{"compound": "InScGaAl2N5", "space_group": "Cm", "method": "SG4", "remark": "doubtful", "hole effective mass m_h* harmonically averaged over directions [m_0]": 0.834}
{"compound": "PbZn4SeTe4", "space_group": "I4/mmm", "method": "HISS", "electronic density of states near the Fermi level (within about 0.2 eV) [states/eV per atom]": 0.273}
{"compound": "CaGa2As2", "space_group": "R-3m", "method": "evGW@r²SCAN", "calculated band-gap energy [eV]": 0.54}
{"compound": "BaPdIn", "space_group": "P-6m2", "method": "r2SCAN", "wavenumber of the lowest-lying optical phonon at the Brillouin zone centre (negative if imaginary) [1/cm]": 58.29}
{"compound": "MoW3O12", "space_group": "Pm", "system": "+1.6% biaxial strain in the (001) plane", "method": "HSE06", "calculated minimum direct band gap [eV]": 2.178, "strain energy [meV/atom]": 6.351, "average in-plane stress (σ_xx + σ_yy)/2 (tensile > 0) [GPa]": 4.509}
{"compound": "CaNiMnGe2", "space_group": "I-4m2", "method": "PBEsol", "remark": "without LO-TO splitting", "highest optical phonon frequency at Γ [1/cm]": 291}
{"compound": "B2Al5As4Sb3", "space_group": "R3m", "method": "r²SCAN+D4", "remark": "doubtful: it includes the strain energy of another functional's geometry", "E_f [eV per atom]": -0.09}
{"compound": "Y2ScAu3O6", "space_group": "C2/m", "method": "PBEsol", "E_f [eV per atom]": -2.26}
{"compound": "BeHgS2", "space_group": "R3m", "method": "PET-MAD-S 1.6 (machine-learned potential)", "bulk elastic modulus [GPa]": 68}
{"compound": "MgSc2Co2", "space_group": "Immm", "system": "at 1.5 GPa", "method": "PBEsol", "a [Å]": 4.087, "length of lattice vector b [Å]": 5.328, "c-axis length [Å]": 7.344, "ρ [g/cc]": 4.820, "avg. NN distance r_NN [Å]": 2.449, "Sc-site bond length averaged over the 15 nearest neighbours [Å]": 3.014}
{"compound": "Zr3AuZn2", "space_group": "P4/mmm", "method": "r2SCAN", "volume per atom [Å³/atom]": 18.9}
{"compound": "TaTiSi", "space_group": "Cmcm", "method": "PBEsol", "electronic density of states near the Fermi level (within about 0.2 eV) [states/eV per atom]": 0.814, "VRH shear modulus G [GPa]": 92.93, "Young's modulus E in the Hill approximation [GPa]": 238.9, "ħω_p (directional average) [eV]": 3.122, "orientationally averaged ρλ figure of merit [10⁻¹⁶ Ω m²]": 15.05, "ν_VRH": 0.286}
{"compound": "Hg3ZnSeTe3", "space_group": "Cm", "method": "PBEsol", "remark": "without LO-TO splitting", "highest optical phonon frequency at Γ [1/cm]": 187}
{"compound": "CaLi2In", "space_group": "Fm-3m", "system": "on the lattice of CaAu2In", "method": "r2SCAN", "electron-phonon mass enhancement parameter λ": 0.505, "mean free path of electrons at room temperature [nm]": 5.562}
{"compound": "BN", "space_group": "F-43m", "lab value": "volume 5.91 Å³/atom (diffraction)", "method": "mBEEF", "volume per atom [Å³/atom]": 5.9}
{"compound": "Cs2KRbAu2P2", "space_group": "Pm", "method": "evGW@r²SCAN", "calculated band-gap energy [eV]": 1.95}